Simulation summary

compound, space group, system, theory, remark, result, measured
scandium titanium aluminum germanide (Sc3Ti3Al2Ge2), "Pmm2, No. 25", -, DFT (PBE), -, largest atomic moment 0.73 μB; magnetisation 0.00 T; size of the spin polarisation at Fermi level 0.0 %; lead of parallel spins over the best other order -11 meV per magnetic atom, -
thallium mercury iodide (Tl2HgI4), "Ama2, No. 40", -, r2SCAN+rVV10, -, formation energy -0.56 eV per atom, -
Ce-Rh-Ag compound CeRh2Ag, "P4/mmm, No. 123", -, DFT (PBE), -, calculated band gap 0.00 eV, -
cesium strontium fluoride (Cs2SrF4), "I4/mmm, No. 139", -, HSE06 hybrid DFT, -, calculated least direct gap 7.72 eV, -
K2OsO4, I4/mmm, -, r2SCAN meta-GGA, -, formation energy -1.51 eV per atom, -
KMnCrTe2, I-4m2, -, r2SCAN meta-GGA, -, largest atomic moment 4.16 μB; magnetisation 0.00 T; lead of parallel spins over the best other order -438 meV per magnetic atom, -
Ac2ZnHfO6, I4/m, -, r2SCAN meta-GGA, -, density 9.60 g/cm³; energy above competing phases 7 meV/atom; cohesive energy 6.51 eV/atom, -
Nb7B2C6, "P-3m1, No. 164", -, r2SCAN meta-GGA, -, volume 10.8 Å³ per atom, -
LaPS, Imm2, -, DFT (PBE), -, magnetic moment 0.00 μB per atom, -
molybdenum aluminum silicide (MoAlSi), "Fdd2, No. 43", -, r2SCAN meta-GGA, -, shear modulus 114.9 GPa; Young's modulus 287 GPa, -
cesium silver palladium chloride (Cs2AgPdCl5), "P4/mmm, No. 123", -, r2SCAN meta-GGA, -, shear modulus 10 GPa; Young's modulus 27 GPa, -
K-Ca-Bi compound KCaBi, "P4/nmm, No. 129", -, DD-r2SCANH with spin-orbit coupling, -, excess of the least direct gap over the band gap by DD-r2SCANH 0.00 eV, -
CuSe2Cl, "P2_1/c, No. 14", -, r2SCAN+D4, -, magnetic moment 0.00 μB per atom, -
LuMn2Te5, P4/nmm, transition: Néel, r2SCAN linear response, -, Curie-Weiss temperature by linear response -1854 K; magnon bandwidth by linear response 115 meV; magnon speed by linear response 34.6 km/s, -
SrTl2, P63/mmc, -, the RPA on formation and cohesion (on PBEsol's orbitals), -, formation energy by the RPA -0.36 eV per atom; cohesive energy by the RPA 2.29 eV per atom, -
cobalt scandium tantalum nitride (Co2ScTaN4), "P-3m1, No. 164", -, r2SCAN+rVV10, -, density 7.63 g/cm³; energy above competing phases 112 meV/atom; cohesive energy 6.11 eV/atom; states at Fermi level 0.24 per eV per atom, -
W-Re-Co-Ni compound WReCo3Ni3, "P-6m2, No. 187", -, r2SCAN meta-GGA, -, density 13.04 g/cm³; energy above competing phases 132 meV/atom; cohesive energy 5.37 eV/atom; states at Fermi level 1.01 per eV per atom, -
iron tantalum chloride (FeTaCl8), "Cmcm, No. 63", -, r2SCAN+U+rVV10, -, volume 26.8 Å³ per atom, -
Pb3TeO6, "C2/m, No. 12", -, DD-r2SCANH with spin-orbit coupling, -, calculated band gap 3.58 eV, -
Na2Cu2TeO6, "C2/m, No. 12", -, r2SCAN meta-GGA, -, largest atomic moment 0.65 μB; magnetisation 0.00 T, -
beryllium platinum sulfide (Be2PtS3), "P-4m2, No. 115", -, r2SCAN meta-GGA, -, density 5.40 g/cm³; energy above competing phases 8 meV/atom; cohesive energy 4.68 eV/atom, -
gadolinium platinum aluminum silicide (Gd2PtAl6Si4), "R-3m, No. 166", -, r2SCAN meta-GGA, -, formation energy -0.57 eV per atom, -
lithium iron germanide (LiFe6Ge6), "P6/mmm, No. 191", -, r2SCAN meta-GGA, -, magnetic moment 0.00 μB per atom, -
Os (osmium), "P6_3/mmc, No. 194", -, DFT (PBE), -, shear modulus 262 GPa; Young's modulus 645 GPa, "shear modulus 275.2 GPa (single crystal, Hill average of measured single-crystal constants), Young's modulus 675.2 GPa (single crystal, Hill average of measured single-crystal constants)"
Lu-Y-Mg-Cd compound Lu3YMg2Cd2, "P-4m2, No. 115", -, r2SCAN meta-GGA, -, formation energy -0.20 eV per atom, -
terbium titanium silicide (TbTiSi), "P4/nmm, No. 129", -, r2SCAN meta-GGA, 4f moments left out, magnetic moment 0.15 μB per atom, -
crednerite CuMnO2, -, -, r2SCAN meta-GGA, -, magnetic moment 0.00 μB per atom, -
Ba2Cd3Zn, P21/m, -, r2SCAN meta-GGA, -, magnetic moment 0.00 μB per atom, -
Hf3N3SeCl, "R-3m, No. 166", -, r2SCAN with spin-orbit coupling, -, spin splitting at the valence edge in r2SCAN 0.000 meV; Rashba coefficient of the valence edge in r2SCAN 0.00 eV Å; spin splitting at the conduction edge in r2SCAN 0.000 meV; Rashba coefficient of the conduction edge in r2SCAN 0.00 eV Å; valley splitting of the valence edge in r2SCAN 0.000 meV, -
barium zirconium vanadium oxide (BaZrV2O8), "P-3m1, No. 164", -, r2SCAN meta-GGA, -, density 3.80 g/cm³; energy above competing phases -8 meV/atom; cohesive energy 6.39 eV/atom, -
potassium nickel selenide (KNi4Se3), "P4/mmm, No. 123", -, r2SCAN+rVV10, -, density 6.11 g/cm³; energy above competing phases 89 meV/atom; cohesive energy 4.00 eV/atom; states at Fermi level 0.80 per eV per atom, -
Ni-Sn compound Ni9Sn, "P-3m1, No. 164", -, r2SCAN meta-GGA, -, formation energy 0.00 eV per atom, -